Calculated properties

CaZrO₃ in #99, cell parameters taken from PbZrO₃ / PBEsol (remark: without LO-TO splitting) / ω_max(Γ) 572 cm⁻¹
InTe in #12 / HSE06@PBE / theoretical bandgap energy 0.48 eV [observed: InTe (tetragonal TlSe-type, I4/mcm): band gap = 0.4 eV (77 K, scanning tunnelling spectroscopy)]